Simulation summary

Nb2AsP in Imm2, No. 44, (0 1 0) surface plane, thickness t = 6.8 Å; PBEsol; vacuum work function 4.7 eV
BiSbO2Br2 in Imma, No. 74; PBE+D3(BJ); total (electronic + ionic) dielectric constant 58
CuSnO2 in P4mm, No. 99, two-dimensional crystal, 2 ML; PBE+D3(BJ) (remark: doubtful); N(E) within ~0.2 eV of E_F 0.287 states/eV per atom
RbKBrI in R3m, No. 160, neutral bromine on the iodine site (BrI), 28-site supercell, all Δμ = 0 relative to the elemental phases; PBEsol (remark: doubtful: it includes the strain energy of another functional's geometry); defect formation energy -0.5 eV
ZrSn2S4Se2 in P3m1, No. 156, hafnium dopant on a zirconium site (HfZr), 1 in every 4 substituted; MACE-MPA-0+D3(BJ) (machine-learned potential); substitutional energy -0.1 eV
S in Pm-3m, (001) surface, 5.1 Å film; PBEsol; mean nearest-neighbour distance 2.538 angstrom; film thickness (nucleus to nucleus) 2.665 angstrom; shortest nearest-neighbor distance 2.538 angstrom
beta-cobalt; WC; N(E) within ~0.2 eV of E_F 1.137 states/eV per atom; Fermi-surface average of v_F 3.765 10⁵ m/s; spin polarisation near the Fermi level -73.04 %; maximum local spin moment 1.665 μB [measured: Co (cubic close-packed (fcc), nanocrystalline, Fm-3m): ordered moment = 1.8 μB (film, 21.6 nm, for Co, 300 K, SQUID magnetometry)]
beta-InSe in P63/mmc, sheet, 3 layers; r2SCAN+D3(BJ)-ATM+SOC; ionization potential (IP) 5.8 eV
HfSiO4 in I41/amd, (110) surface, 9.3 Å film; LDA (remark: doubtful: it includes the strain energy of another functional's geometry); surface energy 1.8 J/m2
HfWTi2O8 in Pmm2, No. 25, bismuth dopant on a titanium site (BiTi) (site 1 of 2), 1 in every 4 substituted; r²SCAN (remark: doubtful: the average over energy may be far from the value at the Fermi level itself, and can even change the other way); N(E) within ~0.4 eV of E_F 0.178 states/eV per atom
TaSnS3Se in Pm, No. 6; r2SCAN+rVV10 (remark: doubtful: it includes the strain energy of another functional's geometry); E_f -0.8 eV per atom
rock-salt rubidium bromide in Fm-3m, No. 225, (0 0 1) surface plane, thickness t = 10.2 Å; PBEsol; mean nearest-neighbour distance 3.403 angstrom; film thickness (nucleus to nucleus) 6.842 angstrom; shortest nearest-neighbor distance 3.386 angstrom